Compound; Space group; Case; Method; Remark; Result; lab value
B20 NiSi; P2_13; +3% uniaxial strain along [110]; DFT-PBE; -; "density 6.215 g cm⁻³; avg. NN distance rNN 2.361 Å; shortest Si–neighbor distance in the first coordination shell 2.353 Å; average transverse strain -1.234 %"; unstrained NiSi (Pnma): density 5.92 g/cm³
GeBiSbTe4; -; nanosheet, +1% biaxial strain in its plane; WC; -; electron band mass 0.09 mₑ; -
tetragonal TiTaRu2; P4/mmm; +1% uniaxial strain along [001]; DFT-PBEsol; -; "density of states within about 0.2 eV of the Fermi energy 0.780 states/eV per atom; mean magnitude of the group velocity on the Fermi surface 3.317 10⁵ m/s; E(ε) − E(0) 0.566 meV per atom; σ (uniaxial, tension positive) 1.699 GPa"; -
monoclinic Sn4S5SeTe2; Cm; +4.5% biaxial strain in the (010) plane, other dimensions held; DFT-PBEsol; -; "E(ε) − E(0) 19.68 meV per atom; mean in-plane stress (negative in compression) 2.368 GPa"; -
hexagonal AsF5; P6_3/mmc; -; DFT (r2SCAN); -; computed direct gap Eg,dir 5.809 eV; -
monoclinic TiZr3O8; P2/m; -; DFT-PBEsol; -; average of the 6 shortest interatomic distances from the Zr site 2.089 Å; -
rhombohedral BaCaF2Cl2; R3m; -; DFT (LDA); -; computed direct gap Eg,dir 5.360 eV; -
orthorhombic LiZrNbCu; Pmm2; -; DFT-PBE; -; cell volume per atom 17 Å³ per atom; -
tetragonal PbTiN2; P4/nmm; -1.2% biaxial strain in the (100) plane; DFT (r2SCAN); -; cell volume per atom 14 Å³ per atom; -
zinc-blende ZnS; -; -2% biaxial strain in the (111) plane; hybrid DFT (HSE06); -; computed direct gap Eg,dir 2.973 eV; unstrained ZnS (zincblende, F-43m): band gap 3.8 eV (direct)
W2MoS9; Cmmm; at 4.5 GPa; GFN1-xTB (tight binding); -; cell volume per atom 26 Å³ per atom; -
trigonal CdZnSSe; P3m1; +2.4% biaxial strain in the (0001) plane; PBE+D3(BJ); -; "E(ε) − E(0) 8.686 meV per atom; mean in-plane stress (negative in compression) 2.397 GPa"; -
Si2GeSn; Cm; +5.4% shear strain between [010] and [100]; DFT-PBEsol; -; "density of states within about 0.4 eV of the Fermi energy 0.128 states/eV per atom; E(ε) − E(0) 7.158 meV per atom; shearing stress 1.808 GPa"; -
open-framework Si (Si24); Cmcm; -1.2% uniaxial strain along [010]; DFT-PBEsol; -; electron band mass 0.31 mₑ; unstrained Si (Fd-3m): electron mass 0.26 mₑ (a conductivity mass)
KAgSiF6; F-43m; -; PET-MAD-S 1.6 (machine-learned potential); without LO-TO splitting; maximum zone-center phonon frequency (no LO-TO splitting) 700 cm⁻¹; -
tetragonal Co4Al3Fe; P4/mmm; P4/mmm order with 50% unlike pairs; DFT-PBE; -; total magnetic moment per atom 0.6 Bohr magnetons per atom; -